Calculated properties

Within DFT (PBEsol), CoFe2Pd in #156 (at the lattice parameters of MnFe2Co) (remark: doubtful) is found to have an ω_p ∥ c of 4.680 eV, a (ρλ)_avg over directions of 5.163 10⁻¹⁶ Ω m², a bulk resistivity × MFP, basal plane of 4.349 10⁻¹⁶ Ω m² and a ρλ along the c-axis of 8.255 10⁻¹⁶ Ω m².
Within DFT (PBEsol), Mg5S3SeTe in #160 is found to have a ΔH_f of -1.22 eV per atom.
Within DFT (PBEsol), Co9Fe in #187 (at 6 gigapascals) is found to have a magnetic moment per atom of 1.64 Bohr magnetons per atom.
Within r2SCAN meta-GGA, NiCoMn2 in #47 (at 4 gigapascals) is found to have a magnetic moment per atom of 0.32 Bohr magnetons per atom.
Within r2SCAN meta-GGA, B2 RuTi in Pm-3m is found to have an average DOS within approximately ±0.2 eV of the Fermi level of 0.240 states/eV per atom, a mean carrier speed at the Fermi energy of 6.700 10⁵ m/s, an arithmetic mean of the Voigt and Reuss shear moduli of 116.5 GPa, a Hill-averaged Young's modulus of 299.0 GPa, a single-crystal elastic constant C11 of 449.9 GPa and a single-crystal elastic constant C12 of 118.8 GPa.
Within DFT (PBE), Rb2GeS3 in #12 (under biaxial strain of -0.5% in the (100) plane) is found to have a volume of 32.0 Å³/atom. Experimentally, unstrained Rb2GeS3 (C2/m) has a volume of 30.40 Å³/atom (296 K, diffraction).
Within DFT (PBE), BeCaS4 in #14 is found to have a ΔH_f of -0.79 eV per atom.
Within DFT (PBEsol), ordered In0.5Al0.5P in #115 (+2% [001] uniaxial strain, lateral dimensions fixed) is found to have an E_strained − E_unstrained of 2.777 meV atom⁻¹ and a uniaxial stress (tension positive) of 2.125 GPa.
Within DFT (PBE), ordered Ge0.75Sn0.25 in #156 is found to have a ΔH_f of 0.06 eV per atom.
Within WC, cinnabar HgTe is found to have a ΔH_f of -0.09 eV per atom. Experiment gives HgTe (F-43m) a formation enthalpy of -33.9 kJ/mol (298 K).
Within DFT (PBE), cubic Laves phase Al2Y is found to have a ΔH_f of -0.55 eV per atom. Experimentally, it has a formation enthalpy of -151 kJ/mol (298 K).
A freestanding sheet of BiSbS3 (+3% in-plane biaxial strain) was studied in DFT-LDA, where its electron effective mass equals 0.14 mₑ.
Within MACE-MPA-0 (machine-learned potential), NiPt2 in Fm-3m is found to have an arithmetic mean of the Voigt and Reuss shear moduli of 20.11 GPa, a Hill-averaged Young's modulus of 58.12 GPa, a single-crystal elastic constant C11 of 198.4 GPa, a single-crystal elastic constant C12 of 164.4 GPa and a single-crystal elastic constant C44 of 22.48 GPa.
Within DFT (PBE), Ag2ZnPbS4 in I-42m (+2.4% biaxial strain in the (100) plane) is found to have a volume of 24.6 Å³/atom.
Within r2SCAN+rVV10, HfSSe in C2/m (at 4.5 GPa) is found to have a calculated direct gap E_g,dir of 0.425 eV.
WNbTaC3 in #174 was studied in DFT (PBE) (remark: doubtful), where its average DOS within approximately ±0.4 eV of the Fermi level equals 0.462 states/eV per atom.
Within r2SCAN+rVV10, monoclinic InSe (under biaxial strain of +3.6% in the (001) plane) is found to have a volume of 26.6 Å³/atom.
Within DFT (PBEsol), ordered Hf0.5Zr0.5O2 in #14 is found to have a smallest separation between any zirconium atom and another atom of 2.091 Å.
Bi3Te2Se in P3m1 (-2.4% biaxial strain in the (0001) plane) was studied in DFT-LDA (remark: doubtful: the gap is so narrow that the bands may be crossed or inverted), where its calculated direct gap E_g,dir equals 0.274 eV.
Within DFT (PBEsol), Zr3Si3N8 in R-3m (on the lattice of Ge3Si3N8) is found to have an average nearest-neighbor distance of 1.858 Å and an average Zr-site bond length (first coordination sphere) of 1.979 Å.
MgPbLi2P2O8 in #147 (+1.6% strain applied along the [11-20] axis) was studied in DFT (PBE), where its strain averaged over the two transverse directions equals -0.440 %.
NiCo2Fe2 in #12 (at 2.5 gigapascals) was studied in SevenNet-0 (machine-learned potential), where its volume equals 10.8 Å³/atom.
ordered Hf0.5Ti0.5Cl4 in #3 was studied in optB88-vdW, where its volume equals 25.7 Å³/atom.
Ga2AlPAs2 in Pm (+1% biaxial strain in the (001) plane) was studied in DFT (PBEsol), where its volume equals 22.2 Å³/atom.